Computed values

trigonal Zr2PdCu3Al2 (space group P3m1, no. 156) by HSE06 -> average volume per atom 15.9 Å3/atom
thortveitite-type Sc2Si2O7, uniaxial strain ε = +0.5% along [001] by PBEsol -> average volume per atom 11.5 Å3/atom; vs observed: unstrained Sc2Si2O7 (C2/m): volume 11.47 Å³/atom (diffraction)
cubic Rb2SrCdCl6 (space group Fm-3m, no. 225) by MACE-MPA-0 (machine-learned potential) -> average volume per atom 32.9 Å3/atom
orthorhombic LiTlCl2 (space group Cmcm, no. 63), biaxially strained by +1.5% in the (010) plane by r²SCAN -> average volume per atom 26.1 Å3/atom
Cs4Ca2MgZnAs4 (space group I-42m) by HISS -> average volume per atom 33.1 Å3/atom
monoclinic CuI (space group C2/m, no. 12) by PET-OMAD-S+D3(BJ) (machine-learned potential) -> average volume per atom 26.3 Å3/atom; vs observed: CuI (F-43m): volume 29.08 Å³/atom (diffraction)
cubic Zr6PtIn (space group Pm-3, no. 200) by PET-MAD-S 1.6 (machine-learned potential) -> average volume per atom 21.4 Å3/atom
rhombohedral Pb6SnSe7 (space group R-3m, no. 166) by HSE06 -> average volume per atom 29.1 Å3/atom
Ge2SnS4 (space group C2/m) by HSE06 (remark: doubtful: it relaxed to a cell whose proportions differ from the given one's by over 8%) -> average volume per atom 22.8 Å3/atom
ZnGaSnBi2Sb (space group Imm2) by HSE06 -> average volume per atom 32.9 Å3/atom
cubic BaSnO3 by WC -> average volume per atom 14.4 Å3/atom; vs observed: volume 13.87 Å³/atom (diffraction)
orthorhombic ZnHgS2 (space group Pmn2_1, no. 31) by PET-OMAD-S (machine-learned potential) -> average volume per atom 23.2 Å3/atom